1. zirconium diselenide (R-3m): HSE06+D3(BJ) calculated smallest direct gap 1.583 eV; vs expt.: ZrSe2 (P-3m1): smallest direct gap = 1.61 eV
2. Cd6MgS7 (R3m): HSE06 calculated smallest direct gap 2.332 eV
3. Cl4GaSeTa (C2): r2SCAN calculated smallest direct gap 2.278 eV
4. RbCuSe (P-6m2): PBEsol+SOC (remark: doubtful: the gap is so narrow that the bands may be crossed or inverted) calculated smallest direct gap 0.104 eV
5. F6TaTl (Fm-3m): r2SCAN0 calculated smallest direct gap 7.242 eV
6. double perovskite Ba2NbO6Sc (Fm-3m): HSE06 calculated smallest direct gap 4.296 eV
7. potassium bismuth sulfide (R3m), at 3 gigapascals: evGW0@PBEsol calculated smallest direct gap 2.524 eV; vs expt.: KBiS2 (alloy, Fm-3m) at ambient pressure: band gap = 1.23 eV (diffuse reflectance)
8. NbRhSi (F-43m), at the lattice parameters of NbRhGe: WC calculated smallest direct gap 0.783 eV
9. chalcopyrite LISe (I-42d): r2SCAN+D4 calculated smallest direct gap 2.149 eV; vs expt.: LiInSe2 (Pna21): band gap = 2.85 eV
10. Al4BSb5 (Cm): HSE06 calculated smallest direct gap 1.220 eV, hole mass (harmonic mean over directions) 0.189 m_e, shear modulus (Hill average) 37.89 GPa, Young's modulus (Hill average) 94.45 GPa, Poisson's ratio (Hill average) 0.246, Vickers hardness (empirical estimate) 5.722 GPa
11. indium sesquioxide (Pbcn), uniaxial strain ∥ [010]: +1.5%, transverse dimensions constant: evGW0@PBEsol calculated smallest direct gap 1.749 eV; vs expt.: unstrained In2O3 (bixbyite, Ia-3): band gap = 2.9 eV
12. Li3Sb (Fm-3m), +2.4% shear strain between [110] and [001]: AM05 calculated smallest direct gap 2.157 eV; vs expt.: Li3Sb (Fm-3m): smallest direct gap = 3.1 eV (film, optical)
13. AlAsO4 (I-4), on the lattice of AlPO4: PBEsol calculated smallest direct gap 4.492 eV
14. cubic calcium hexafluorozirconate (Fm-3m), +1.6% biaxial strain parallel to (001): HSE06 calculated smallest direct gap 9.137 eV
15. FeSbV (F-43m), at 2.5 gigapascals: HSE06 calculated smallest direct gap 2.097 eV
16. Al3AsNP (Imm2), at 5 gigapascals: HSE06 calculated smallest direct gap 1.312 eV